zinc blende ZnS [F-43m, no. 216], +1.5% biaxial strain parallel to (001) by PET-OMat-S (machine-learned potential) → min. optical phonon freq. at Γ (imag. as negative) 252.4 cm⁻¹
Ge5Si3 [R3m], +2.25% uniaxial strain along [0001] by LAK → computed E_gap 0.87 eV
Pb3HfTi2O9 [P4mm, no. 99] by SevenNet-l3i5 (machine-learned potential) → elastic stiffness constant C44 20.91 GPa, VRH Poisson's ratio 0.304, polycrystalline P-wave velocity 3.344 km/s, polycrystalline transverse sound velocity 1.775 km/s, θD from elastic constants 244.1 K
VNbO4 [Cmmm, no. 65], FM ordering by r2SCAN → magnetic moment 0.32 μB per atom
Hf2SSe3 [P3m1, no. 156], under biaxial strain of -1.5% in the (0001) plane, other dimensions fixed by MACE-MPA-0+D3(BJ) (machine-learned potential) → min. optical phonon freq. at Γ (imag. as negative) 25.17 cm⁻¹
CsScHf2O6 [Amm2] by PBEsol → computed direct band gap 3.698 eV
Ge2SSe [Pmc21, no. 26], +1.5% biaxial strain parallel to (001) by rev-vdW-DF2 → distance from sulfur to the furthest atom in its first coordination sphere 2.506 Å, out-of-plane strain normal to (001) -0.630 %
LuF3 [P-3m1], -3.6% uniaxial strain along [0001] by PBE+D3 → atomic volume 13.8 A^3/atom
hafnium (Hf) [Ibam, no. 72] by PET-OMat-S (machine-learned potential) → atomic volume 22.6 A^3/atom; vs lab value: Hf (P63/mmc): volume = 22.38 Å³/atom (diffraction)
L10 AuAg, under biaxial strain of +1% in the (100) plane, other dimensions fixed by LDA (VWN) → density of states N(E) averaged over approximately EF ± 0.2 eV 0.252 states/eV per atom, average band velocity magnitude at EF 11.29 10⁵ m/s
KH3F4 [R-3c, no. 167], +3% strain applied along the [1-100] axis by LDA (remark: doubtful: it relaxed to a cell whose proportions differ from the given one's by over 8%) → ΔE vs. the undeformed cell 1.435 meV per atom, uniaxial stress (+ tensile, − compressive) 1.563 GPa
vanadium nitride (VN) [P63/mmc, no. 194], -1% biaxial strain parallel to (0001) by PBEsol → atomic volume 8.3 A^3/atom; vs lab value: unstrained VN (Fm-3m): volume = 8.77 Å³/atom (diffraction)
SiGe [P3m1, no. 156], -0.5% strain applied along the [1-100] axis by HSE06@PBE → computed direct band gap 1.178 eV
zinc sulfate (ZnSO4) [F-43m, no. 216] by PBEsol → VRH Poisson's ratio 0.444, polycrystalline P-wave velocity 6.277 km/s, polycrystalline transverse sound velocity 1.992 km/s, θD from elastic constants 250.1 K
gamma-lithium metaborate by PBEsol → computed direct band gap 7.277 eV; vs lab value: LiBO2 (P21/c): optical gap = 7.56 eV (vacuum-UV transmission cutoff)
CaNi2O3 [Immm, no. 71] by r2SCAN → magnetic moment 0.00 μB per atom
Tl4TiSnF12 [P-3m1] by r²SCAN+rVV10 → atomic volume 15.9 A^3/atom
Zr2Si3C3Sn2 [R3m, no. 160], same cell size and shape as Ti2Si3C3Sn2 by LDA → computed E_gap 0.00 eV
W2SSe3, sheet, uniaxial strain of +3% in the sheet plane, transverse to the shortest primitive vector, no Poisson relaxation by PW91 (remark: doubtful) → E_vac − E_CBM 3.83 eV
InGaN2 [P-4m2] by HSE06@PBE → computed direct band gap 1.350 eV; vs lab value: In0.5Ga0.5N (alloy, wurtzite, P63mc): band gap = 1.75 eV (film, 295 K, optical absorption)
wurtzite AlAs [P63mc], -3.6% uniaxial strain along [11-20], other dimensions held by PBEsol → static dielectric constant ε0 11.3; vs lab value: unstrained AlAs (zincblende, F-43m): static permittivity = 10.1 (300 K)
PbFe2O4 [Cc, no. 9], [010]–[001] shear strain: +1.5% by LDA → magnetic moment 0.00 μB per atom
CsCu3O2 [P-3m1, no. 164] by SevenNet-l3i5 (machine-learned potential) → atomic volume 21.9 A^3/atom; vs lab value: volume = 21.65 Å³/atom (diffraction)
MoSiC2 [P63mc, no. 186], +2% biaxial strain parallel to (10-10) by AM05 → computed E_gap 0.00 eV